r2SCAN gives Ti₄C₃Sb (R3̄m) an energy of formation of -0.91 eV per atom.
r2SCAN gives Ru₃Ga₂B₂ (Cmmm) an elastic Debye temperature of 374.8 K.
When NbNi3 (Pmmn) is measured, the volume is 12.32 Å³/atom (diffraction). r2SCAN gives NbNi₃ (R3̄m) a volume of 12.1 Å³ per atom.
OFR2 gives FeGaIn (Pmmm) (spins ferromagnetic) a density of states within about 0.4 eV of the Fermi level of 0.655 states/eV per atom, a spin polarisation near the Fermi level of -17.76 % and a largest spin moment on one atom of 1.317 μB.
PBEsol gives Ta3NbO10 (Cm) a volume of 13.8 Å³ per atom.
LDA gives C₄H₄Cl₂ (P1̄) a hole mass (harmonic mean over directions) of 3.403 m_e.
PBEsol+SOC predicts that Ti₃Mo₂Al (P4/mmm) has a density of states within about 0.2 eV of the Fermi level of 1.036 states/eV per atom.
PET-OMat-S (machine-learned potential) gives Zr₃Pd₂Si₃ (Cmcm) (remark: without LO-TO splitting) a top optical phonon of 442 cm⁻¹.